DFT results

DFT-PBE gives a film, in (001) orientation, of GaAu (roughly 13 Å in thickness, outermost Ga sites occupied by Zn) a calculated bandgap of 0.00 eV. In experiments on bulk ScN (Fm-3m), the band gap is 0.9 eV. DFT-HSE06 gives the (1 1 0) face of rock-salt ScN (16.0 Å slab) a calculated bandgap of 1.00 eV. DFT-PBE gives the (010) surface of orthorhombic NiGe (space group Pnma) (8.7 Å film) a calculated bandgap of 0.00 eV. HSE06@PBE gives the (0 1 0) face of monoclinic In3AgNa2S6 (space group C2/m) (17.0 Å slab) a calculated bandgap of 2.16 eV. HSE06@PBE gives tetragonal LiOH (space group P4/nmm) a calculated bandgap of 6.18 eV. DFT-PBE predicts that the (1 0 0) face of tetragonal Al3As2Bi (space group I-4m2) (8.3 Å slab) has a calculated bandgap of 0.40 eV. DFT-HSE06 gives the (11-20) face of rhombohedral ordered AlP0.5As0.5 (space group R3m) (17.9 Å slab) a calculated bandgap of 1.69 eV. DFT-PBE predicts that monoclinic Ga3In2As3N2 (space group C2) has a calculated bandgap of 0.00 eV. Experiment gives bulk Y2O3 (Ia-3) a band gap of 5.6 eV (approximate). DFT-PBE predicts that the (11-20) face of hexagonal Y2O3 (space group P-3m1) (7.3 Å slab) has a calculated bandgap of 2.73 eV. Measurements on bulk GeO2 (rutile, P42/mnm) find a band gap of 4.68 eV. HSE06@PBE predicts that the (100) surface of rutile GeO2 (space group P42/mnm) (8.9 Å film) has a calculated bandgap of 3.95 eV. As measured, bulk BiSb3Te6 (alloy, R-3m) has a band gap of 0.17 eV (FTIR absorption edge). DFT-HSE06 predicts that a sheet of BiSb3Te6 (space group Cm) (1 layer) has a calculated bandgap of 1.12 eV. Experiment gives bulk Si (phase not stated) a band gap of 1.12 eV (near room temperature). DFT-HSE06 predicts that the (0 0 1) face of monoclinic Si (space group C2/m) (17.4 Å layer with hydrogen surface passivation) has a calculated bandgap of 1.43 eV. HSE06@PBE predicts that the (1 0 0) face of monoclinic ordered KCl0.6Br0.4 (space group C2/m) (19.9 Å slab) has a calculated bandgap of 5.08 eV. Experimentally, bulk Ti2MgO5 (Cmcm) has a band gap of 3.6 eV (298 K). WC predicts that the (0 0 1) face of pseudobrookite-type Ti2MgO5 (10.0 Å slab) has a calculated bandgap of 2.22 eV. DFT-PBEsol predicts that hexagonal Ga3NO3 (space group P63/m) (remark: doubtful: the gap is so narrow that the bands may be crossed or inverted) has a calculated bandgap of 0.05 eV. SCAN gives hexagonal Sn2KAsBr2 (space group P-6m2) a calculated bandgap of 0.00 eV.